HSEsol gives SnSiSb2 in R3m a calculated electronic band gap of 0.00 eV. PET-OMat-S (machine-learned potential) gives Mn3Fe2RuAs3 in Amm2 (+1.6% uniaxial strain along [100]) an E(ε) − E(0) of 1.199 meV atom⁻¹ and a longitudinal stress in uniaxial tension (+) or compression (−) of 1.905 GPa. DFT-PBEsol predicts that La2CuAl in P4/mmm (-1% uniaxial strain along [001]) has a DOS within ~0.2 eV of EF of 0.880 states/eV per atom and an avg. Fermi velocity vF of 3.172 10⁵ m/s. MACE-MPA-0 (machine-learned potential) gives Sn2Fe3Mn3 in P-6m2 (-3% biaxial strain in the (0001) plane) a cell volume per atom of 13.7 Å^3/atom. DFT-r2SCAN predicts that scandium tantalate (ScTaO4) in P-4m2 has a cell volume per atom of 10.6 Å^3/atom. DFT-PBE gives NbZrN2 in P4/mmm (-1.2% biaxial strain in the (110) plane) a lowest zone-center optical phonon frequency (negative if imaginary) of 144.8 cm^-1. PET-MAD-S 1.6 (machine-learned potential) gives InCu3O2 in P2 (+1.2% uniaxial strain along [100]) an E(ε) − E(0) of 0.146 meV atom⁻¹ and a longitudinal stress in uniaxial tension (+) or compression (−) of 0.263 GPa. PBE+D3(BJ) gives ordered GaTe0.25Se0.5S0.25 in P3m1 a cell volume per atom of 24.9 Å^3/atom. DFT (LDA) predicts that Sn2SiC in R3m (at 4 GPa) has a DOS within ~0.2 eV of EF of 0.362 states/eV per atom and an avg. Fermi velocity vF of 8.103 10⁵ m/s. DFT-PBEsol predicts that alpha-zirconium in P6_3/mmc (remark: without LO-TO splitting) has a highest Γ-point phonon frequency of 167 cm^-1. DFT-PBE predicts that ordered TiSi0.5Ge0.5 in P2/m (+3% biaxial strain in the (001) plane) (remark: without LO-TO splitting) has a highest Γ-point phonon frequency of 310 cm^-1. DFT (LDA) predicts that α-molybdenum(VI) oxide has a cell volume per atom of 11.9 Å^3/atom. In the lab, it shows a volume of 12.69 Å³/atom (diffraction). PW91 gives rock-salt yttrium arsenide a DOS within ~0.2 eV of EF of 0.106 states/eV per atom. WC predicts that a two-dimensional structure of cupric oxide (CuO) (on the lattice of SnO) has a DOS within ~0.4 eV of EF of 0.468 states/eV per atom. AM05 gives cubic ReO3 in Pm-3m (at 15 GPa) a cell volume per atom of 12.6 Å^3/atom. When ReO3 (Pm-3m) at ambient pressure is measured, the volume is 13.02 Å³/atom (diffraction). DFT-PBEsol predicts that CoNiTe2 in P-3m1 (-2% uniaxial strain along [0001]) has a lowest zone-center optical phonon frequency (negative if imaginary) of 81.72 cm^-1.